| Crystal | Symmetry | Case | Method | Theoretical E_gap [eV] | measured |
|---|---|---|---|---|---|
| scheelite-type BaWO4 | I41/a | - | HSE12s | 6.42 | - |
| SnGe₃Se₄ | Pm | - | GW (G₀W₀@PBEsol) | 1.06 | - |
| Au₂MnZrSe₄ | Fmm2 | - | HSE06 | 1.58 | - |
| PbCd2SSe2 | P3m1 | - | HSE06 | 0.92 | - |
| Pb₃Sn₃S₂Se₄ | P3̄m1 | uniaxial strain ε = +1.5% along [11̄00] | r2SCAN | 0.00 | - |
| Bi₄Sb₂S₃ | P3̄m1 | - | rVV10 | 0.34 | - |
| SnSi₂ | C2/m | with the lattice vectors of GeSi₂ | HSE06 | 0.44 | - |
| CsYLuF₇ | Amm2 | - | SOGGA | 6.30 | - |
| Mg₂Sn₂PAs₃ | C2 | - | HSE06 | 1.45 | - |
| Au₃NbSe₂Te₂ | Cmm2 | with the lattice vectors of Ag₃NbSe₂Te₂ | optB88-vdW | 0.40 | - |
| RbKPdC₂ | P3m1 | - | HSE06 | 2.38 | - |
| Ge5C3 | Cm | +2% biaxial strain in the (001) plane, other dimensions held | r2SCAN+SOC | 0.00 | - |
| Cr₆O | P3̄1m | - | GAM | 0.00 | - |
| barium metatantalate | Pbam | - | HISS | 5.22 | BaTa2O6 (orthorhombic): band gap 4.1 eV |
| Cu2ZnIn2Se5 | Cm | - | SCAN0 | 1.54 | - |
| Na₃TeO₃F₃ | R3 | under 6 GPa | WC | 3.03 | - |
| boron nitride | P6̄m2 | uniaxial strain ε = -4.5% along [11̄00] | r2SCANh | 5.59 | unstrained BN (P-6m2): optical gap 6.04 eV (deep-UV cryogenic micro-photoluminescence of the exciton) |
| MgZnSSe | Pmm2 | (001) biaxial strain, ε = +2% | HSE12 | 3.46 | - |
| W₂GaC | Cm | - | HSEsol | 0.00 | - |
| CaZnAl | Imma | - | r2SCAN | 0.00 | - |
| Al₂Si₂AsP | Cm | - | SOGGA | 0.86 | - |
| CrSnO₂ | P6₃/mmc | (112̄0)-plane biaxial strain: +1.5%, cell clamped out of plane | HSE06 | 0.00 | - |
| cubic barium zirconium oxide | - | - | SG4 | 3.18 | band gap 5.0 eV (perovskite, powder, optical spectroscopy) |
| indium gallium zinc oxide | R3m | (112̄0) biaxial strain, ε = -3% | B1WC | 2.75 | unstrained InGaZnO4 (R-3m): band gap 3.27 eV (powder, optical gap) |